First-principles data

* rhombohedral ordered SnS0.5Se0.5 in #166: DFT (LDA) formation energy -0.54 eV/atom
* trigonal SnCuAg2 in #156, at a pressure of 10 GPa: DFT (r2SCAN) (remark: doubtful) density of states within about 0.2 eV of the Fermi level 0.287 states/eV per atom
* rock-salt TlI: r2SCAN+rVV10 shear modulus (Hill average) 6.67 GPa, Young's modulus (Hill average) 17.84 GPa, energy relative to the Cmcm structure 17.17 meV/atom, Poisson's ratio (Hill average) 0.337
* monoclinic Nb2Ti5N7 in #12: DFT-PBE volume 9.9 Å³/atom
* 14H-SiC, ε_biax = -0.75% in the (10-10) plane: PBE+D3 electron effective mass 0.46 m_e [experiment: unstrained SiC (phase not stated): electron mass = 0.6 m_e (mean value)]
* monoclinic ordered Cd0.125Hg0.25Zn0.625Te in #6: PBE0@PBE calculated band gap 2.17 eV
* monoclinic Fe2Ni in #12: DFT-PBEsol mean distance from the Ni site to its 12 nearest neighbours 2.452 Å
* cubic BiNiCuAg in #216: DFT-PBEsol formation energy 0.34 eV/atom
* TiCrO3 in R-3: DFT-PBEsol magnetic moment 0.44 μB/atom
* rhombohedral AuCoMg4Li2 in #166, uniaxial strain ∥ [0001]: -2.4%: MACE-MPA-0 (machine-learned potential) energy relative to the unstrained cell 3.002 meV/atom, uniaxial stress, positive in tension -2.438 GPa
* tetragonal PbCdAs2 in #115, at a pressure of 4 GPa: DFT-PBEsol (remark: doubtful) density of states within about 0.2 eV of the Fermi level 0.118 states/eV per atom
* monoclinic ordered Y3Al0.5Ga0.5N4 in #12: DFT-PBE mean distance from the Al site to its 6 nearest neighbours 2.235 Å
* orthorhombic ordered In0.5Ga0.5P0.25Sb0.75 in #38, ε_biax = +2.4% in the (001) plane: PBE+D3 volume 30.4 Å³/atom
* HfTaTi2Si4 in Pmmm, at 6 GPa: optB88-vdW density of states within about 0.2 eV of the Fermi level 0.524 states/eV per atom
* rhombohedral Ni3SeO6 in #146, ε_biax = -0.5% in the (10-10) plane: PET-OMat-S (machine-learned potential) (remark: not the ground state) energy relative to the unstrained cell 0.463 meV/atom, mean in-plane stress, positive in tension -1.478 GPa
* Cs2Pb2Cl5Br in Cmmm, +4.5% shear strain between [010] and [100]: PBE0@PBE calculated band gap 3.19 eV
* orthorhombic ordered ZnS0.2Se0.6Te0.2 in #44, ε_biax = -0.8% in the (001) plane: RPBE calculated band gap 0.91 eV
* Ag6GaSn in Pmm2, -1.5% biaxial strain in the (001) plane: DFT-PBEsol (remark: doubtful) energy relative to the unstrained cell 3.599 meV/atom
* orthorhombic Al3P2As in #25: DFT-PBEsol hole mass (harmonic mean over directions) 0.413 m_e
* triclinic Ta2NiO6 in #2: PET-OMat-S (machine-learned potential) bulk modulus 82 GPa
* rhombohedral ordered Zn0.5Cd0.5Se0.25Te0.75 in #160, ε_biax = -3.6% in the (0001) plane: DFT-PBE energy relative to the unstrained cell 21.83 meV/atom, mean in-plane stress, positive in tension -3.090 GPa
* trigonal Al3Ni2Rh in #164: LAK volume 12.7 Å³/atom
* H2Sb2TiO6 in P-3m1: PBE+D3(BJ) density 4.062 g/cm³, mean distance to the nearest neighbour 1.811 Å, lattice constant a 5.815 Å, lattice constant c 5.437 Å, mean distance from the Ti site to its 6 nearest neighbours 1.950 Å
* cubic BaTiO3 in Pm-3m, +1.8% shear strain between [110] and [001]: DFT (LDA) mean distance to the nearest neighbour 2.133 Å, shortest distance from O to its first shell of neighbours 1.973 Å, longest distance from O to its first shell of neighbours 1.973 Å
* orthorhombic SnInAg2 in #65: PW91 mean Fermi velocity 11.00 10⁵ m/s
* rhombohedral ordered K0.5Li0.5Ta0.5Nb0.5O3 in #146: DFT-PBEsol volume 12.2 Å³/atom
* cubic SnRb4S4 in #215, constrained to the Cs4SnS4 lattice: PET-MAD-S 1.6 (machine-learned potential) longitudinal speed of sound in a polycrystal 2.475 km/s, transverse speed of sound in a polycrystal 1.696 km/s, elastic Debye temperature 163.2 K
* Fe5CoPtNi in P4/mmm, +0.8% uniaxial strain along [010]: DFT-PBEsol magnetic moment 1.92 μB/atom
* H2MnO2, nanosheet: hybrid DFT (HSE06) magnetic moment 1.00 μB/atom
* TiN: DFT (r2SCAN) volume 9.5 Å³/atom [experiment: volume = 9.49 Å³/atom (diffraction)]
* zinc-blende InP in F-43m, +1% biaxial strain in the (001) plane, other dimensions held: GFN1-xTB (tight binding) (remark: without LO-TO splitting) highest zone-center phonon 322 cm-1 [experiment: InP (F-43m): highest zone-centre phonon = 304 cm⁻¹ (at room temperature, by Raman scattering, on a single crystal)]
* BaPbZr2O6 in I4mm: PBE+U (remark: doubtful) hole mass (harmonic mean over directions) 1.095 m_e